Simulation summary

crystal, symmetry, experiment, functional, volume per atom [Å3/atom]
AgAl2Cu2, "P4/mbm, no. 127", -, DFT-r2SCAN, 14
GePb2S4, "P2_1/c, no. 14", volume 25.22 Å³/atom (diffraction), r2SCAN+rVV10, 26
YBi7Ti6O24, P1, -, DFT-r2SCAN, 13
Br6CdGe2, "C2/m, no. 12", -, r2SCAN+rVV10, 29